{"formula": "Y6Pd2Li3Ag", "sg": "I4mm, tetragonal", "xc": "BEEF-vdW", "mean atomic volume [Å3/atom]": 23.9}
{"formula": "NaBaAlH6", "sg": "F-43m", "xc": "DFT-PBEsol", "mean atomic volume [Å3/atom]": 12.1}
{"formula": "SrHgSi", "sg": "P63/mmc, hexagonal", "xc": "mBJ", "calculated bandgap energy [eV]": 0.00}
{"formula": "HfTaB2", "sg": "Amm2, orthorhombic", "xc": "PET-OMAD-S (machine-learned potential)", "mean atomic volume [Å3/atom]": 11.8}
{"formula": "RuIn3", "sg": "P42/mnm", "case": "+2% biaxial strain in the (110) plane, other dimensions held", "xc": "DFT-r2SCAN", "mean NN distance [angstrom]": 2.701, "minimum first-shell distance around Ru [angstrom]": 2.655, "longest Ru–X distance (X = first-shell neighbor) [angstrom]": 3.179}
{"formula": "SnPb2O6", "sg": "C2/m", "xc": "SevenNet-l3i5 (machine-learned potential)", "shear sound speed (polycrystalline) [km s⁻¹]": 1.957, "Debye temperature derived from elastic moduli [K]": 267.7}
{"formula": "PtPdAgGa", "sg": "P4mm, tetragonal", "xc": "PBEsol+SOC", "DOS within ~0.2 eV of EF [states/eV per atom]": 0.274, "average vF [10⁵ m/s]": 8.766}
{"formula": "LuTeH", "sg": "P-6m2, hexagonal", "xc": "DFT-PBEsol", "remark": "doubtful", "average electron effective mass [m₀]": 0.28}
{"formula": "MnFeInGa", "sg": "Pmmm, orthorhombic", "case": "-3% biaxial strain in the (010) plane", "xc": "SevenNet-l3i5 (machine-learned potential)", "remark": "doubtful: it relaxed to a cell whose proportions differ from the given one's by over 8%; without LO-TO splitting", "highest optical phonon frequency at Γ [cm-1]": 244}
{"formula": "Ag2CuAsO4", "sg": "I-4, tetragonal", "xc": "MS2", "calculated bandgap energy [eV]": 0.00}
{"formula": "NiSi2", "sg": "Fm-3m", "case": "+1% uniaxial strain along [110]", "expt.": "unstrained NiSi2 (Fm-3m): volume = 13.17 Å³/atom (diffraction)", "xc": "BEEF-vdW", "mean atomic volume [Å3/atom]": 13.5}
{"formula": "Ca8CdPd3", "sg": "P422, tetragonal", "xc": "MACE-MPA-0 (machine-learned potential)", "lowest zone-center optical phonon frequency (negative if imaginary) [cm-1]": 13.72}
{"formula": "Al2Ga3Sb2As3", "sg": "Cm", "xc": "DFT-r2SCAN", "mh* (harmonic average over directions) [m₀]": 0.160, "highest phonon frequency at q = 0 for the cell used in the calculation [cm-1]": 353.7, "formation energy referenced to the Cm phases of Al5Sb2As3 and Ga5Sb2As3 [meV/atom]": -6.465}
{"formula": "Hg4SSe3", "sg": "Pm", "xc": "DFT-HSE06", "calculated bandgap energy [eV]": 0.00}
{"formula": "AgRhS2", "sg": "R3m, rhombohedral", "xc": "SOGGA", "average electron effective mass [m₀]": 0.24}
{"formula": "Li2BeS2", "sg": "Ibam, orthorhombic", "xc": "DFT-PBEsol", "Debye temperature derived from elastic moduli [K]": 483.2}
{"formula": "Ti2Pt2NiCuAl2", "sg": "P-4m2, tetragonal", "case": "-3% uniaxial strain along [001], other dimensions held", "xc": "DFT-HSE06", "DOS within ~0.2 eV of EF [states/eV per atom]": 0.373, "elastic strain energy [meV/atom]": 8.609, "stress along the uniaxial loading direction (positive for tension) [GPa]": -6.491}
{"formula": "HgAlSBr", "sg": "Cm", "xc": "DFT-PBEsol", "remark": "doubtful", "average electron effective mass [m₀]": 0.31}
{"formula": "A15 V3Ir", "case": "+2.25% shear strain between [001] and [110]", "expt.": "unstrained V3Ir (A15, Pm-3n): band gap = 0 eV (a metal, no gap)", "xc": "HISS", "calculated bandgap energy [eV]": 0.00}
{"formula": "Ti2Sn", "sg": "I4/mmm", "xc": "MACE-MPA-0 (machine-learned potential)", "lowest zone-center optical phonon frequency (negative if imaginary) [cm-1]": 170.7}
{"formula": "Ga2S2Te", "sg": "R3m, rhombohedral", "xc": "DFT-HSE06", "calculated bandgap energy [eV]": 0.00}
{"formula": "Li2AuCuTe2", "sg": "P-6m2, hexagonal", "xc": "MACE-MPA-0 (machine-learned potential)", "lowest zone-center optical phonon frequency (negative if imaginary) [cm-1]": -82.12}
{"formula": "Cs2Li2TiTe4", "sg": "C222, orthorhombic", "xc": "DFT (LDA)", "remark": "doubtful: it includes the strain energy of another functional's geometry", "formation enthalpy [eV/atom]": -0.99}
{"formula": "BaLu3", "sg": "P4/mmm", "xc": "PET-MAD-S 1.6 (machine-learned potential)", "incompressibility [GPa]": 30}